Computed values

| Compound | Symmetry | Case | Theory | Average volume per atom [Å^3/atom] | experiment |
|---|---|---|---|---|---|
| cubic LuCuSn | F-43m | - | DFT-PBE | 21.8 | - |
| monoclinic Rb2CuInCl6 | Cc | spin-restricted | HSEsol | 26.2 | - |
| antiperovskite Ti3InC | Pm-3m | - | DFT-r2SCAN | 15.2 | - |
| KCoSnO4 | P2/c | - | r²SCAN+U | 14.1 | - |
| tetragonal Co2PdPt2 | P4/mmm | - | DFT-r2SCAN | 13.7 | - |
| monoclinic Ni2PdCl6 | P21/m | - | DFT-PBE | 24.7 | - |
| orthorhombic CuSiO2F2 | Imma | - | r²SCAN+rVV10 | 12.1 | - |
| MoOCl4 | P-1 | - | r²SCAN+D4 | 24.1 | - |
| TiGe2O6 | C2 | - | DFT-PBE | 16.1 | - |
| platinum (Pt) | - | spin-restricted | DFT-r2SCAN | 15.3 | Pt (Fm-3m): volume 15.09 Å³/atom (diffraction) |
| C15 ZrV2 | - | - | DFT-PBE | 16.6 | volume 17.15 Å³/atom (diffraction) |
| orthorhombic CoAsO4 | Cmcm | - | r²SCAN+U | 11.4 | - |
| hexagonal CsVI3 | P63/mmc | - | DFT-r2SCAN | 40.1 | volume 38.72 Å³/atom (diffraction) |
| orthorhombic Ca2Pd4GeAs | Pmn21 | - | DFT-PBEsol | 18.0 | - |
| C2H5SCl | P21 | - | r²SCAN+D4 | 11.7 | - |
| tetragonal Ca5Ni2B3N5 | P4mm | - | DFT-PBE | 13.3 | - |